Simulation summary

crystal, space group, case, functional, result, measured
BAl2P2As, Imm2, -, DFT (PBE), calculated bandgap 0.65 eV, -
PbSb2O6-type SrSb2O6, -, -2.4% biaxial strain parallel to (0001), DFT (LDA), calculated bandgap 3.07 eV, "unstrained SrSb2O6 (P-31m): band gap = 5.0 eV (powder, optical)"
ZnBi2GeO6, R3, -, HSEsol, calculated bandgap 4.25 eV, -
ordered Si0.5Ge0.5, C2/c, -, PET-OMAD-S (machine-learned potential), volume per atom 21.2 Å³ per atom, -